Computed values

1. monoclinic GaInS₂Te (Cc): AM05 cell volume per atom 29.2 Å³/atom
2. tetragonal CuMgP (P4/nmm): PET-OMAD-S (machine-learned potential) cell volume per atom 14.8 Å³/atom
3. monoclinic Nb₅W (C2/m): LDA cell volume per atom 16.9 Å³/atom
4. orthorhombic AgCsF₅K (Pmmm): HSE06 (remark: doubtful: it relaxed to a cell whose proportions differ from the given one's by over 8%) cell volume per atom 21.2 Å³/atom
5. trigonal CTi₂ (R3̄m): r2SCAN cell volume per atom 13.2 Å³/atom
6. ScGe (Cmcm): HSE06 cell volume per atom 19.0 Å³/atom
7. tetragonal BiNaO₈W₂ (I4̄): r2SCAN cell volume per atom 13.2 Å³/atom
8. rhombohedral CsLaSeTe (R3m): PET-OMAD-S (machine-learned potential) cell volume per atom 38.1 Å³/atom
9. AlB2-type B₂Ta (P6/mmm), -3% axial strain in the [112̄0] direction: r2SCAN cell volume per atom 9.0 Å³/atom [experimental value: unstrained B2Ta (P6/mmm): volume 8.90 Å³/atom (diffraction)]
10. orthorhombic Ir₅Ru (Cmmm): HSE06 cell volume per atom 13.8 Å³/atom
11. Mg3GeO (Imma): SG4 (remark: doubtful) cell volume per atom 14.8 Å³/atom
12. β-cristobalite O₂Si (I4̄2d), +2% axial strain in the [110] direction: PET-MAD-S 1.6+D3(BJ) (machine-learned potential) cell volume per atom 14.8 Å³/atom [experimental value: unstrained O2Si (P3121): volume 12.58 Å³/atom (diffraction)]
13. La2MgCd (P4/mmm): r2SCAN cell volume per atom 30.8 Å³/atom
14. Ti3Mo3RhCu (R3): HSE06 cell volume per atom 14.9 Å³/atom
15. A15 Nb₃Sb: PET-MAD-S 1.6 (machine-learned potential) cell volume per atom 18.5 Å³/atom [experimental value: volume 18.19 Å³/atom (diffraction)]
16. hexagonal AlHfNiZn (P6₃mc): HSE12s cell volume per atom 15.3 Å³/atom